Formula, Symmetry, System, Method, Remark, Result, expt.
As7 Co3 Mn9 Tm2, Pm, -, DFT-PBE, -, lattice constant a 9.620 Å; lattice constant b 3.753 Å; lattice constant c 9.634 Å; β of the conventional cell 119.6 °, -
Ag2 Ga2 S3 Se1, R3m, -, r2SCAN+D3(BJ), -, calculated band gap 0.0 eV, -
N1 V8, P42/mnm, -, hybrid DFT (HSE06), -, formation energy -0.4 eV/atom, -
Cd2 Mn1 N4 P1, Amm2, lattice fixed to that of Zn2MnPN4, DFT-PBEsol, -, net magnetic moment 0.0 μB/atom, -
Ti4PdCu, P4/mmm, on the lattice of Zr4PdCu, SevenNet-l3i5 (machine-learned potential), -, shear modulus (Hill average) 17.54 GPa; Young's modulus (Hill average) 45.66 GPa; elastic constant C11 54.27 GPa; elastic constant C12 27.26 GPa; elastic constant C13 32.82 GPa; elastic constant C33 50.90 GPa, -
ordered Hf0.5Ti1.5Sn, P-3m1, -, DFT (r2SCAN), -, lattice constant a 4.825 Å; lattice constant c 11.38 Å; density 8.096 g/cm³; mean distance to the nearest neighbour 2.797 Å, -
As1 B1 In2 P2, Cm, -, PET-MAD-S 1.6 (machine-learned potential), -, shear modulus (Hill average) 42.94 GPa; Young's modulus (Hill average) 109.2 GPa; Poisson's ratio (Hill average) 0.272; Vickers hardness (empirical estimate) 6.485 GPa; longitudinal speed of sound in a polycrystal 5.237 km/s; transverse speed of sound in a polycrystal 2.932 km/s, -
Nb1 Ni4, R-3m, -, r2SCAN+rVV10, doubtful: it includes the strain energy of another functional's geometry, formation energy 0.2 eV/atom, -
C3H9ClSi, P21/m, -, PET-MAD-S 1.6+D3(BJ) (machine-learned potential), -, volume 11 Å³/atom, "volume = 11.72 Å³/atom (157 K, diffraction)"
Fe3 Nb2 Sn2, R3m, -, PET-OMat-S (machine-learned potential), -, shear modulus (Hill average) 71.79 GPa; Young's modulus (Hill average) 188.5 GPa; elastic constant C11 261.8 GPa; elastic constant C12 128.0 GPa; elastic constant C13 120.0 GPa; elastic constant C33 252.7 GPa, -
Br1 Cd1 Cl2 K1, P4/mmm, -, DFT (r2SCAN), -, bulk modulus 34 GPa, -
As1 Na2 Sb1 Zn2, P-4m2, -, DFT (r2SCAN), -, volume 23 Å³/atom, -
Au2 Nb3 V1, P1, -, DFT-PBEsol, -, formation energy -0.1 eV/atom, -
PdInF6, P-1, -2.4% uniaxial strain along [100], DFT-PBEsol, "doubtful: the average over energy may be far from the value at the Fermi level itself, and can even change the other way", density of states within about 0.2 eV of the Fermi level 0.591 states/eV per atom, -
K1 P6, Pm-3m, -, hybrid DFT (HSE06), -, lowest optical phonon at the zone centre (negative if imaginary) -50.66 cm⁻¹, -
Mg6 Pb2 S1 Se4 Te3, Fmm2, -, PBEsol+D3(BJ), -, mean electron effective mass 0.34 m_e, -
Ca2PtNi3, R-3m, -, MACE-MPA-0 (machine-learned potential), -, shear modulus (Hill average) 47.25 GPa; Young's modulus (Hill average) 121.5 GPa; elastic constant C11 159.3 GPa; elastic constant C12 59.85 GPa; elastic constant C13 63.83 GPa; elastic constant C33 154.5 GPa, -
Ba3 S1 Se2, P-3m1, -, DFT-PBEsol, -, hole mass (harmonic mean over directions) 0.494 m_e; shear modulus (Hill average) 23.75 GPa; Young's modulus (Hill average) 60.00 GPa; elastic constant C11 71.99 GPa; elastic constant C12 23.27 GPa, -
Mg1 Pt2 Zr3, P4/mmm, -, HSE12s, -, calculated band gap 0.0 eV, -
Fe1 Lu1 N1 O1, P4/mmm, ↑↓↑↓ spin order, hybrid DFT (HSE06), -, largest spin moment on one atom 3.426 μB; energy relative to the parallel start -1.525 meV per Fe atom, -
Ni6 Zn1 Zr1, P-6m2, -, SevenNet-l3i5 (machine-learned potential), -, formation energy -0.3 eV/atom, -
Ba2 Pb1 Te3, P-3m1, -1% isotropic strain within the (0001) plane, DFT (r2SCAN), -, calculated smallest direct gap 2.140 eV, -
Ag2 Au3 Cu1 In4 Sn2, Amm2, -, PET-MAD-S 1.6 (machine-learned potential), -, volume 22 Å³/atom, -
Ba3 O8 Sn2 Sr1, Amm2, -, hybrid DFT (HSE06), -, lattice constant a 5.844 Å; lattice constant b 5.843 Å; lattice constant c 13.11 Å; density 6.419 g/cm³; mean distance to the nearest neighbour 2.209 Å, -